[r2SCAN] Sr5Au2 (space group C2/c): gold electric field gradient (V_zz) = -10.1 ×10²¹ V/m², gold electric field gradient (EFG) asymmetry parameter = 0.90, magnitude of e²qQ/h at the Au site = 134 MHz, position of the highest-frequency peak in the gold NQR spectrum = 75.2 MHz
[r2SCAN+rVV10 with HSE06 band edges] P212121 barium germanate (001)/R-3m bismuth telluride (0001): valence band offset E_v(BaGeO3) − E_v(Bi2Te3) = -1.55 eV, conduction band offset E_c(BaGeO3) − E_c(Bi2Te3) = 3.87 eV
[r2SCAN] NiPt9In2 (space group P4/mmm): nickel electric field gradient (EFG) asymmetry parameter = 0.06
[r2SCAN with spin–orbit coupling] Co2VIn (space group P4/mmm): MAE/V = -0.22 MJ/m³, E_MCA = -0.037 meV per magnetic atom
[HSE06] Ba2NiRuO6 (space group Fm-3m): max abs(m) in Ni atomic spheres = 1.77 μ_B, max abs(m) in Ru atomic spheres = 1.22 μ_B, max abs(m) in O atomic spheres = 0.13 μ_B
[r2SCAN with spin–orbit coupling] MgCoNi14 (space group Amm2): m_orb(Co) for M ∥ b = 0.087 μ_B
[HSE06 with spin–orbit coupling] La3AgGeS7 (space group P63), n-type conduction: 900 K Seebeck coefficient when doped to 1e+21 carriers per cubic centimeter = -88 μV K⁻¹
[r2SCAN with spin–orbit coupling] double perovskite Sr2CrSbO6 (space group C2/m): MAE/V = 0.0008 MJ/m³
[r2SCAN] CoPdTe6 (space group P-1): Bader volume averaged over Co sites = 12.3 Å³, Bader volume averaged over Pd sites = 18.8 Å³, Bader volume averaged over Te sites = 29.3 Å³
[r2SCAN] Y6ZrO12 (space group R-3): NN Zr–O separation = 2.11 Å, NN Y–O separation = 2.26 Å
[r2SCAN] NiAuSn4 (space group P21/c), Au-197 Mossbauer data: quadrupole splitting ΔE_Q of Au = 2.46 mm/s, gold electric field gradient (V_zz) = 22.6 ×10²¹ V/m², gold electric field gradient (EFG) asymmetry parameter = 0.39
[r2SCAN with spin–orbit coupling] TiMnAs (space group P-62m): m_orb(Mn) for M ∥ c = 0.020 μ_B, Mn orbital moment for magnetization along [210] = 0.019 μ_B
[r2SCAN+rVV10] Fd-3m carbon(110) on Cmcm magnesium dititanate (001): interface separation energy = 1.78 J/m2, interface dipole potential = 0.65 eV
[r2SCAN] amorphous Al0.9Ca0.1O1.45 on GaN (remark: a learned potential made the glass): gate dielectric density = 2.934 g cm⁻³, insulator ε_∞ = 2.705
[r2SCAN] Pt14AuIn (space group Amm2), Au-197 Mossbauer data: quadrupole splitting ΔE_Q of Au = 1.53 mm/s, gold electric field gradient (V_zz) = 13.5 ×10²¹ V/m², gold electric field gradient (EFG) asymmetry parameter = 0.64
[G₀W₀@r2SCAN] Ag2WO4 (space group Pnn2), on the r2SCAN structure: calculated direct gap E_g^dir = 3.28 eV [expt.: optical gap 3.22 eV (at an unstated temperature, on a commercial sample)]
[r2SCAN] LuTc gate electrode on a-SiO2 (remark: a learned potential made the glass; the effective work function missed its lab check): unrelaxed work of adhesion = 2.641 J/m2
[r2SCAN] Rb2PdC2 (space group P-3m1), at 300 K: lattice thermal conductivity at a grain size of 100 nm = 5.7 W/(m·K), specific-heat-weighted anharmonic phonon linewidth in percent of frequency = 2.6
[r2SCAN+rVV10] Ba2InAlSe5 (space group Cmc21): Ba RMS displacement per axis at 298 K = 0.114 Å, In RMS displacement per axis at 298 K = 0.125 Å, Al RMS displacement per axis at 298 K = 0.110 Å, Se RMS displacement per axis at 298 K = 0.117 Å
[r2SCAN with spin–orbit coupling] Y3CoRu2 (space group P4/mmm): m_orb(Ru) for M ∥ c = 0.004 μ_B
[r2SCAN] Fe5Rh4Ir (space group P4/mmm): iridium electric field gradient (V_zz) = 0.34 ×10²¹ V/m², iridium electric field gradient (EFG) asymmetry parameter = 0.00, magnitude of e²qQ/h at the Ir site = 6.78 MHz, position of the highest-frequency peak in the iridium NQR spectrum = 3.39 MHz
[r2SCAN with spin–orbit coupling] CsGdS2 (space group R-3m): μ_orb of Gd (spins ∥ [0.12 0.24 1]) = 0.018 μ_B, gadolinium orbital moment m_orb for S ∥ a = 0.017 μ_B
[r2SCAN with HSE06 band edges] Ti3O3N2 (space group Cmcm), carbon dopant on an oxygen site (C_O), site 4c at 0 0.75 0.25, in equilibrium with the phases into which the crystal would decompose (remark: further charges may be stable): ΔE_f(q = +4) with the Fermi energy at the VBM = -3.19 eV
[r2SCAN with HSE06 band edges] RbLaW2O8 (space group C2/m), antisite tungsten on the lanthanum sublattice (W_La), in the growth that favours it most: ΔE_f(q = +3) with the Fermi energy at the VBM = -6.36 eV, ΔE_f(q = +2) with the Fermi energy at the VBM = -3.30 eV, ΔE_f(q = +1) with the Fermi energy at the VBM = 0.19 eV, ΔE_f(q = 0) with the Fermi energy at the VBM = 4.13 eV, ΔE_f(q = -1) with the Fermi energy at the VBM = 8.74 eV, ΔE_f(q = -2) with the Fermi energy at the VBM = 12.69 eV